First-principles data

Formula	Symmetry	System	Method	Theoretical Eg [eV]	observed
YZrGe	P4/nmm	(100) surface, 4.1 Å film	DFT (r2SCAN)	0.00	-
inverse perovskite Ba3SiO	-	(001) slab, 14.8 Å film	hybrid DFT (HSE06)	0.46	bulk Ba3SiO (orthorhombic inverse perovskite, Pnma): band gap = 0.62 eV (ceramic, 300 K, diffuse reflectance)